Computed values

OsCa₃LiO₆ (space group R3̄c) was studied in GGA-PBEsol, where its longitudinal speed of sound equals 6.04 km/s, its transverse speed of sound equals 3.40 km/s and its Debye temperature equals 493 K. Within optB88-vdW, half-Heusler NiMnSb (space group F4̄3m) is found to have a longitudinal speed of sound of 4.80 km/s, a transverse speed of sound of 2.50 km/s and a Debye temperature of 323 K. Experiment gives it a Debye temperature of 312 K (bulk value, inelastic neutron scattering). Within BLYP, LiYF₄ (YLF) (space group I4₁/a) is found to have a longitudinal speed of sound of 5.63 km/s, a transverse speed of sound of 2.96 km/s and a Debye temperature of 421 K. Within DFT-LDA, zinc-blende HgSe (space group F-43m) is found to have a longitudinal speed of sound of 3.06 km/s, a transverse speed of sound of 1.34 km/s and a Debye temperature of 146 K. In the lab, HgSe (F-43m) shows a Debye temperature of 151 K. rocksalt potassium bromide was studied in MS2, where its longitudinal speed of sound equals 3.15 km/s, its transverse speed of sound equals 1.76 km/s and its Debye temperature equals 171 K. Measurements on it find a longitudinal speed of sound of 3.08 km/s (298 K), a transverse speed of sound of 1.696 km/s (rock salt, single crystal, 300 K, Hill average of single-crystal constants, ultrasonic pulse) and a Debye temperature of 177 K (representative value). Within r2SCAN meta-GGA, Th3P4-type La₃Te₄ is found to have a longitudinal speed of sound of 3.53 km/s, a transverse speed of sound of 1.81 km/s and a Debye temperature of 188 K. In experiments on it, the Debye temperature is 205 K (calorimetric, low-temperature heat capacity). Within vdW-DF3-opt2, Sn₅Ba (space group P6/mmm) is found to have a longitudinal speed of sound of 3.02 km/s, a transverse speed of sound of 1.58 km/s and a Debye temperature of 166 K. When Sn5Ba (P6/mmm) is measured, the Debye temperature is 182.5 K (hexagonal, AlB2-derived variant, single crystal, calorimetric, relaxation heat capacity). beta-lead fluoride was studied in revPBE+D3, where its longitudinal speed of sound equals 3.52 km/s, its transverse speed of sound equals 1.71 km/s and its Debye temperature equals 217 K. Experimentally, PbF2 (Fm-3m) has a longitudinal speed of sound of 3.431 km/s (fluorite, 300 K, Hill average of single-crystal elastic constants, ultrasonic pulse), a transverse speed of sound of 1.7 km/s (fluorite, 298 K, Hill average of single-crystal elastic constants, resonance) and a Debye temperature of 221.2 K (fluorite, 300 K, from elastic constants, from room-temperature elastic constants, Hill average, ultrasonic pulse). hexagonal WC (space group P-6m2) was studied in r²SCAN+D3, where its longitudinal speed of sound equals 7.20 km/s, its transverse speed of sound equals 4.39 km/s and its Debye temperature equals 660 K. In experiments on it, the longitudinal speed of sound is 7060 m/s (ceramic, hot-pressed armor-grade), the transverse speed of sound is 4.4 km/s (ceramic, 98.5% dense, sound velocity measurement) and the Debye temperature is 493 K (calorimetric). Bi₄Pd₃Ce₃ (space group I4̄3d) was studied in optB88-vdW, where its longitudinal speed of sound equals 3.44 km/s, its transverse speed of sound equals 1.78 km/s and its Debye temperature equals 201 K. LiNbO3-type lithium tantalate was studied in rev-vdW-DF2, where its longitudinal speed of sound equals 5.80 km/s, its transverse speed of sound equals 3.47 km/s and its Debye temperature equals 519 K. Measurements on LiTaO3 (R3c) find a longitudinal speed of sound of 6.16 km/s, a transverse speed of sound of 3.514 km/s (trigonal, 298 K, Hill average of measured adiabatic single-crystal elastic constants) and a Debye temperature of 452 K (diffraction, tantalum-rich crystal, X-ray Debye-Waller factor). Within rev-vdW-DF2, Pb (space group Fm-3m) is found to have a longitudinal speed of sound of 2.31 km/s, a transverse speed of sound of 1.04 km/s and a Debye temperature of 109 K. Experimentally, it has a longitudinal speed of sound of 2.25 km/s, a transverse speed of sound of 700 m/s (rolled) and a Debye temperature of 88 K (fcc). Within r²SCAN+rVV10, phenakite-type lithium molybdate is found to have a longitudinal speed of sound of 4.80 km/s, a transverse speed of sound of 2.37 km/s and a Debye temperature of 331 K. rocksalt rubidium chloride was studied in vdW-DF3-opt2, where its longitudinal speed of sound equals 3.23 km/s, its transverse speed of sound equals 1.75 km/s and its Debye temperature equals 167 K. Experimentally, it has a longitudinal speed of sound of 3.09 km/s (B1, polycrystal), a transverse speed of sound of 1.643 km/s (rock salt, 295 K, Hill average from single-crystal stiffnesses, ultrasonic pulse) and a Debye temperature of 169 K (NaCl structure, 298 K, from elastic constants). zinc-blende CdS (space group F-43m) was studied in BEEF-vdW, where its longitudinal speed of sound equals 3.98 km/s, its transverse speed of sound equals 1.90 km/s and its Debye temperature equals 210 K. Experiment gives CdS (P63mc) a longitudinal speed of sound of 4.47 km/s. Experiment gives CdS (wurtzite, P63mc) a transverse speed of sound of 1.84 km/s and a Debye temperature of 220 K. Within revPBE, body-centered tetragonal indium is found to have a longitudinal speed of sound of 2.37 km/s, a transverse speed of sound of 0.784 km/s and a Debye temperature of 85.9 K. When it is measured, the longitudinal speed of sound is 2.56 km/s (polycrystal, 293 K), the transverse speed of sound is 0.91 km/s and the Debye temperature is 109 K (tetragonal). skutterudite Ru₄EuSb₁₂ was studied in RPBE, where its longitudinal speed of sound equals 4.26 km/s, its transverse speed of sound equals 2.33 km/s and its Debye temperature equals 263 K. Measurements on it find a Debye temperature of 262 K (filled skutterudite, single crystal, calorimetric, fitted together with an Einstein mode). rocksalt silver chloride was studied in r²SCAN+D3, where its longitudinal speed of sound equals 3.39 km/s, its transverse speed of sound equals 1.23 km/s and its Debye temperature equals 145 K. Experiment gives it a longitudinal speed of sound of 3.132 km/s (rock salt, 293 K, Hill average of single-crystal constants, ultrasonic pulse), a transverse speed of sound of 1.206 km/s (rock salt, 300 K, Hill average of single-crystal constants, ultrasonic pulse) and a Debye temperature of 183 K (298 K, calorimetric, fitted to room-temperature data). Ni₁₂Yb₂P₇ (space group P6̄) was studied in r²SCAN+D3, where its longitudinal speed of sound equals 5.82 km/s, its transverse speed of sound equals 2.96 km/s and its Debye temperature equals 432 K. Within optB86b-vdW, YAG (YAG) (space group Ia3̄d) is found to have a longitudinal speed of sound of 8.41 km/s, a transverse speed of sound of 4.85 km/s and a Debye temperature of 722 K. In the lab, it shows a longitudinal speed of sound of 8.6 km/s (garnet, single crystal), a transverse speed of sound of 4.95 km/s and a Debye temperature of 741 K (from elastic constants). CsCl-type TmCd (space group Pm-3m) was studied in vdW-DF3-opt2, where its longitudinal speed of sound equals 3.32 km/s, its transverse speed of sound equals 1.75 km/s and its Debye temperature equals 196 K. Within MS2, InP (indium phosphide) is found to have a longitudinal speed of sound of 4.86 km/s, a transverse speed of sound of 2.63 km/s and a Debye temperature of 293 K. In the lab, it shows a longitudinal speed of sound of 5.13 km/s, a transverse speed of sound of 3.103 km/s (zincblende, 300 K, one of two shear modes) and a Debye temperature of 420 K (cubic, 300 K). AlB2-type magnesium diboride was studied in vdW-DF-cx, where its longitudinal speed of sound equals 10.8 km/s, its transverse speed of sound equals 6.74 km/s and its Debye temperature equals 1014 K. Experimentally, MgB2 (P6/mmm) has a Debye temperature of 1050 K (calorimetric, specific heat). chalcopyrite zinc tin arsenide was studied in OFR2, where its longitudinal speed of sound equals 4.40 km/s, its transverse speed of sound equals 2.49 km/s and its Debye temperature equals 280 K. Experiment gives it a transverse speed of sound of 2.49 km/s and a Debye temperature of 266 K (chalcopyrite, calorimetric, 0 K value, low-temperature specific heat).